compound & space group & case & method & remark & result & lab value \\
\hline
beta1-potassium hexafluorouranate(IV) & - & - & r2SCAN meta-GGA & - & cell volume per atom 15.3 Å³/atom & volume 15.49 Å³/atom (diffraction) \\
LiRhHg & I4mm & - & r2SCAN meta-GGA & - & magnetization M 0.00 Bohr magnetons per atom & - \\
monoclinic AgGaSeS & P2$_{1}$/c & - & DFT (PBE) & - & heat of formation -0.40 eV per atom & - \\
trigonal LiTaN$_{2}$ & P3m1 & - & HSE06 hybrid DFT & - & HSE06 bulk modulus 152 GPa; elastic shear modulus μ at the HSE06 level 50 GPa; Young's modulus E from the HSE06 hybrid functional 134 GPa & - \\
K2La2USe5 & R-3m & - & r2SCAN meta-GGA & - & heat of formation -1.96 eV per atom & - \\
tetragonal Cs$_{2}$SrBr$_{2}$Cl$_{2}$ & I4/mmm & - & r2SCAN+rVV10 & - & crystal density 3.45 g/cc; E$_{hull}$ (compound itself excluded from the hull) 29 meV atom⁻¹; cohesive energy (E$_{coh}$) 3.71 eV per atom & - \\
orthorhombic CuHgSI & Pna2$_{1}$ & - & DFT (PBE) & - & calculated E$_{g}$^dir 0.37 eV & - \\
tetragonal LaNi$_{4}$P$_{3}$ & P4/mmm & - & r2SCAN meta-GGA & - & cell volume per atom 14.6 Å³/atom & - \\
cubic CeB$_{3}$C$_{3}$ & Pm$\bar{3}$n & - & DFT (PBE) & - & bulk modulus 249 GPa & - \\
tetragonal Fr$_{2}$MgI$_{4}$ & I4/mmm & - & r2SCAN+rVV10 & - & magnetization M 0.00 Bohr magnetons per atom & - \\
rhombohedral CsTcCl$_{6}$ & R$\bar{3}$ & - & r2SCAN+rVV10 & - & heat of formation -1.32 eV per atom & - \\
hexagonal NaZrS$_{2}$ & P6$_{3}$/mmc & - & r2SCAN meta-GGA & - & crystal density 3.70 g/cc; E$_{hull}$ (compound itself excluded from the hull) 28 meV atom⁻¹; cohesive energy (E$_{coh}$) 4.89 eV per atom; DOS(E$_{F}$) 0.38 per eV per atom & - \\
hexagonal CaCuGe & P6$_{3}$/mmc & - & r2SCAN meta-GGA & - & heat of formation -0.49 eV per atom & - \\
monoclinic Cs$_{2}$NiAs$_{2}$ & P2$_{1}$/c & - & HSE06 hybrid DFT & - & calculated band gap 0.00 eV & - \\
rhombohedral LaGd$_{4}$N$_{5}$ & R$\bar{3}$m & - & r2SCAN meta-GGA & - & cell volume per atom 16.0 Å³/atom & - \\
cubic Dy$_{4}$Os$_{7}$Sn$_{6}$ & Im$\bar{3}$m & - & r2SCAN meta-GGA & 4f levels left out & calculated band gap 0.00 eV & - \\
hexagonal Sc$_{6}$BeP$_{2}$ & P$\bar{6}$2m & - & r2SCAN meta-GGA & - & largest atom-resolved magnetic moment 0.61 μ_B; μ_0M_s 0.42 T; magnitude of the spin polarisation P at the Fermi energy 55 %; energetic preference for ferromagnetism over the lowest-lying alternative ordering 46.6 meV per magnetic atom & - \\
orthorhombic CsAuSe & Cmcm & - & HSEsol & - & calculated band gap 2.47 eV & - \\
Be2(SO4)F2 & C2 & - & HSE06 hybrid DFT & - & calculated band gap 9.17 eV & - \\
orthorhombic tin(II) bromide (SnBr$_{2}$) & Pnma & - & vdW-DF-cx & - & heat of formation -0.77 eV per atom & formation enthalpy -256.9 kJ/mol (298 K) \\
cubic Cs$_{4}$MgCr$_{3}$Br$_{12}$ & Im$\bar{3}$ & - & r2SCAN meta-GGA & - & crystal density 4.48 g/cc; E$_{hull}$ (compound itself excluded from the hull) 30 meV atom⁻¹; cohesive energy (E$_{coh}$) 3.09 eV per atom; DOS(E$_{F}$) 0.04 per eV per atom & - \\
orthorhombic Be$_{3}$(BO$_{3}$)F$_{3}$ & Cmc2$_{1}$ & - & PBEsol, harmonic & - & lowest zone-centre optic phonon wavenumber calculated with PBEsol (negative when imaginary) 66 cm^-1; highest zone-centre vibrational frequency in PBEsol neglecting LO–TO splitting 1394 cm^-1; lowest phonon frequency at cell-doubling q-points (PBEsol, negative if imaginary) 29 cm^-1; GGA-PBEsol frequency of the leading phonon instability (negative, 0 if absent) 0 cm^-1; PBEsol highest phonon frequency ω$_{max}$ 1400 cm^-1; mean vibrational frequency calculated with the PBEsol functional 571 cm^-1 & - \\
monoclinic K$_{2}$NiMnCl$_{6}$ & P2$_{1}$/c & - & r2SCAN+U+rVV10 & - & magnetization M 0.00 Bohr magnetons per atom & - \\
orthorhombic PaOF$_{3}$ & Immm & - & r2SCAN+rVV10 & - & heat of formation -3.89 eV per atom & - \\
LiCo2O4 & C2/c & - & r2SCAN+U & - & cell volume per atom 9.0 Å³/atom & - \\
K2AgAuS2 & Pmma & - & HSE06 hybrid DFT & - & calculated E$_{g}$^dir 3.06 eV & - \\
EuAsO4 & I41/a & U: 5, valence: 3 & r2SCAN+U, with Eu³⁺ and U = 5 eV & - & top of the occupied 4f states (r2SCAN+U) -3.7 eV; r2SCAN+U energy of the lowest unoccupied 4f state 2.0 eV & - \\
rhombohedral Rb$_{3}$Au$_{3}$Sb$_{2}$ & R$\bar{3}$m & - & r2SCAN meta-GGA & - & high-frequency dielectric constant ε$_{∞}$ (r2SCAN) 8.06 & - \\
tetragonal YFe$_{4}$Ge$_{2}$ & P4$_{2}$/mnm & - & r2SCAN meta-GGA & - & largest atom-resolved magnetic moment 2.69 μ_B; μ_0M_s 1.09 T; magnitude of the spin polarisation P at the Fermi energy 31 %; energetic preference for ferromagnetism over the lowest-lying alternative ordering 53 meV per magnetic atom & YFe4Ge2 (Pnnm): ordered moment 0.63 μB (polycrystal, for Fe, 1.5 K, neutron powder diffraction) \\
trigonal AlGeSbO$_{6}$ & P312 & - & r2SCAN meta-GGA & - & heat of formation -2.02 eV per atom & - \\
tetragonal ScNiGeH & P4/nmm & - & r2SCAN meta-GGA & - & heat of formation -0.66 eV per atom & - \\
trigonal MoAl$_{5}$BC$_{3}$ & P3m1 & NM calculation & r2SCAN meta-GGA & - & crystal density 3.91 g/cc; cohesive energy (E$_{coh}$) 5.32 eV per atom; DOS(E$_{F}$) 0.24 per eV per atom & - \\